DFT results

According to r²SCAN, Au4Pr3Si4 (Immm) (remark: 4f moments left out) has a magnetic moment of 0.0 μB per atom.
At the r²SCAN level, Fe2NdSiC (Cmcm) shows a density of 6.80 g/cm3 and a D(E_F) of 0.405 per eV per atom.
At the HSE level, chalcopyrite-type BeSiP2 shows a formation energy of -0.5 eV/atom.
According to r²SCAN+rVV10, diyttrium carbide electride(10-17) (R-3m) has a work function of 2.9 eV. In the lab, Y2C (R-3m) shows a work function of 2.9 eV (polycrystal, photoelectron spectroscopy).